With GGA-PBE, we obtain for Ta2VNb3C6 in C2/m a DOS within ~0.4 eV of EF of 0.384 states/eV per atom and an enthalpy of mixing ΔH_mix from the C2/m end members TaNbC2 and VNbC2 of 5.509 meV/atom.

Calculations on a substitutional Ni impurity in W in Im-3m (1 of 32 replaced) with GGA-PBEsol yield a DOS within ~0.4 eV of EF of 0.542 states/eV per atom.

With GGA-PBE, we obtain for the neutral Fe self-interstitial in C16 Zr2Fe (24-atom supercell) a DOS within ~0.4 eV of EF of 1.019 states/eV per atom.

Calculations on Bi substituting for Sn in Hf2SnTe6 in P-3m1 (1 in 4) with PBE+D3(BJ) yield a DOS within ~0.4 eV of EF of 0.389 states/eV per atom.

With LDA, we obtain for KPb2 in Fd-3m (remark: doubtful: the k-mesh, or the interpolation on it, may be too coarse) a DOS within ~0.4 eV of EF of 0.403 states/eV per atom.

With LDA, we obtain for Al on the Pb site in In4Sn3Pb in I-42m (1 of 4 replaced) a DOS within ~0.4 eV of EF of 0.553 states/eV per atom.

With revPBE, we obtain for a neutral Hf vacancy in HfTi2N3 in P-3m1 (24-atom cell) a DOS within ~0.4 eV of EF of 0.355 states/eV per atom.

Calculations on a neutral missing Si atom (site 4 of 13) in Si13C3 in Pm (32-atom supercell) with r²SCAN yield a DOS within ~0.4 eV of EF of 0.153 states/eV per atom.

With GGA-PBE, we obtain for CeRuPO in P4/nmm a DOS within ~0.4 eV of EF of 1.136 states/eV per atom, a spin polarization near EF of 43.95 % and a maximum spin magnetic moment on a single atom of 0.399 μ_B.

Calculations on Sb substituting for Si (next to 1 Co and 3 Ni) in CoNi3Si8 in Pmmm (1 in 16) with GGA-PBE yield a DOS within ~0.4 eV of EF of 0.264 states/eV per atom.

Calculations on a neutral Nb-on-Pt antisite in A15 Nb3Pt in Pm-3n (32-atom supercell) with GGA-PBE yield a DOS within ~0.4 eV of EF of 0.975 states/eV per atom.

Calculations on F on the N site (next to 4 Ta and 2 W) in TaWN2 in Pmm2 (with 12.5% fluorine) with PW91 yield a DOS within ~0.4 eV of EF of 0.383 states/eV per atom.

With LDA, we obtain for YTh in P4/mmm a DOS within ~0.4 eV of EF of 1.514 states/eV per atom.

When Mn2P (P-62m) is measured, the ordered moment is 0.84 μB (powder, for Mn, neutron diffraction). Calculations on Mn2P in P-62m with GGA-PBE yield a DOS within ~0.4 eV of EF of 0.859 states/eV per atom, a spin polarization near EF of 27.40 % and a maximum spin magnetic moment on a single atom of 2.606 μ_B.

With revPBE, we obtain for Mg substituting for Ni (6-fold site) in Ni3S4 in I41/amd (1 in 12) a DOS within ~0.4 eV of EF of 0.582 states/eV per atom.

Calculations on MoSn3S8 in R-3m with TPSS yield a DOS within ~0.4 eV of EF of 0.468 states/eV per atom.

With GGA-PBE, we obtain for Se substituting for N (site 2 of 4) in Ti4HfCN4 in R3m (25% Se) a DOS within ~0.4 eV of EF of 0.436 states/eV per atom.

Calculations on Cu on the Au site (next to 9 Au and 3 Sn) in Au5Sn in R32 (with 5% copper) with GGA-PBE (remark: doubtful) yield a DOS within ~0.4 eV of EF of 0.268 states/eV per atom.

Calculations on Sb on the Ge site in Ca2SnGe2 in P4/mbm (with 25% antimony) with rVV10 yield a DOS within ~0.4 eV of EF of 0.385 states/eV per atom.

Calculations on a neutral Mg vacancy (next to 9 Mg and 3 Pb) in Mg5Pb in R32 (24-atom cell) with PBE+D3(BJ) (remark: doubtful) yield a DOS within ~0.4 eV of EF of 0.446 states/eV per atom.

With optB88-vdW, we obtain for a neutral missing N atom (site 3 of 4) in Ti7NbN8 in C2/m (32-atom supercell) a DOS within ~0.4 eV of EF of 0.424 states/eV per atom.

Calculations on Cu on the Pt site (site 3 of 4) in ordered PtGe0.25Si0.75 in Pm (1 of 16 replaced) with GGA-PBEsol yield a DOS within ~0.4 eV of EF of 0.266 states/eV per atom.

Calculations on IrRhCu6 in P-6m2 with GGA-PBE yield a DOS within ~0.4 eV of EF of 0.821 states/eV per atom.

With GGA-PBEsol, we obtain for SrAu2Ge2 in Fmmm a DOS within ~0.4 eV of EF of 0.337 states/eV per atom.